Simulation summary

At the r2SCAN+D3(BJ) level, As3SeS2Cl3 (P1) (P1 order with 33% unlike pairs) shows an average volume per atom of 25 Å^3/atom. According to HSE, C4H14Br2CoN2O6 (#14) has an average volume per atom of 12 Å^3/atom. At the r²SCAN level, MnAl12 (Im-3) (at 5 GPa) shows an average volume per atom of 15 Å^3/atom. According to AM05, UAsSe (#129) has an average volume per atom of 21 Å^3/atom. As measured, it has a volume of 22.11 Å³/atom (diffraction). At the r²SCAN level, karelianite (V2O3) ((11-20) in-plane biaxial strain of -0.5%) shows an average volume per atom of 10 Å^3/atom. Experiment gives unstrained V2O3 (R-3c) a volume of 9.86 Å³/atom (diffraction). According to rigid-ion Morse (force field), Zr3TiO8 (P-43m) (-2.4% biaxial strain in the (001) plane) has an average volume per atom of 11 Å^3/atom. At the r²SCAN level, ScTiPd6 (P4/mmm) (+2% biaxial strain in the (001) plane) shows an average volume per atom of 16 Å^3/atom. According to HSE06+D3, C14H8S2 (P21/c) has an average volume per atom of 11 Å^3/atom. According to r²SCAN, Mg2Ni8ZnAu (#115) has an average volume per atom of 12 Å^3/atom. According to HSE, Hf4Fe4Co2Rh2AlIn3 (#42) has an average volume per atom of 15 Å^3/atom. According to r2SCAN+rVV10, C5FeO5 (C2/c) has an average volume per atom of 15 Å^3/atom. Measurements on C5FeO5 (C2/c) find a volume of 16.01 Å³/atom (diffraction). According to r²SCAN, CoPd2PtGe8 (C2) has an average volume per atom of 17 Å^3/atom. According to r²SCAN, CoGaAl2 (#63) ((010) in-plane biaxial strain of -3%) has an average volume per atom of 13 Å^3/atom. At the GGA-PBEsol level, In3Ga4P4As3 (#160) shows an average volume per atom of 23 Å^3/atom. According to r²SCAN, LaTlSeTe (#187) has an average volume per atom of 35 Å^3/atom. At the vdW-DF-cx level, cubic LaCuO3 shows an average volume per atom of 11 Å^3/atom. In experiments on LaCuO3 (P4/mmm), the volume is 11.59 Å³/atom (diffraction). At the HSE level, InCuTiCl6 (#149) ((0001) in-plane biaxial strain of -0.75%) shows an average volume per atom of 28 Å^3/atom. At the r²SCAN level, Zr5TaRu8Ga2 (#10) shows an average volume per atom of 16 Å^3/atom. According to GGA-PBEsol, D023 MnPd3 (#139) ((001) in-plane biaxial strain of -4.5%) has an average volume per atom of 14 Å^3/atom. When unstrained MnPd3 (I4/mmm) is measured, the volume is 14.83 Å³/atom (diffraction). At the r²SCAN level, ScCo2C (P6222) (+2.4% uniaxial strain along [1-100]) shows an average volume per atom of 11 Å^3/atom. At the SevenNet-0 (machine-learned potential) level, Li3AgF6 (R3) shows an average volume per atom of 11 Å^3/atom. According to r²SCAN, Fe2Al3Ga (#227) has an average volume per atom of 13 Å^3/atom. At the r²SCAN level, In3O (#167) shows an average volume per atom of 20 Å^3/atom. At the PET-OMat-S (machine-learned potential) level, Sc5Co4Sn (#123) shows an average volume per atom of 17 Å^3/atom. According to HSE, Cd3Zn5S4Se4 (#156) (under 4 GPa) has an average volume per atom of 22 Å^3/atom. According to PET-MAD-S 1.6 (machine-learned potential), CdPb3Se2Te2 (#160) has an average volume per atom of 31 Å^3/atom. At the PET-MAD-S 1.6 (machine-learned potential) level, Ga5AlN3As3 (P3m1) (-1.2% biaxial strain in the (0001) plane) shows an average volume per atom of 16 Å^3/atom. At the GGA-PBEsol level, Cu2NiSn (#123) shows an average volume per atom of 13 Å^3/atom. Measurements on Cu2NiSn (Fm-3m) find a volume of 13.26 Å³/atom (diffraction). At the GGA-PBEsol level, Lu2TaNbO8 (#2) shows an average volume per atom of 12 Å^3/atom. At the rev-vdW-DF2 level, Hf2Zr2Se7Te (#6) (uniaxially strained by -0.75% along [100]) shows an average volume per atom of 26 Å^3/atom. At the GGA-PBEsol level, foordite (SnNb2O6) (uniaxially strained by -2.4% along [100]) shows an average volume per atom of 13 Å^3/atom. Experimentally, unstrained SnNb2O6 (C2/c) has a volume of 12.87 Å³/atom (diffraction). According to GGA-PBEsol, N-Nb2O5 (#12) ((001) in-plane biaxial strain of -1%) has an average volume per atom of 14 Å^3/atom. In the lab, unstrained Nb2O5 (C2/c) shows a volume of 11.91 Å³/atom (diffraction).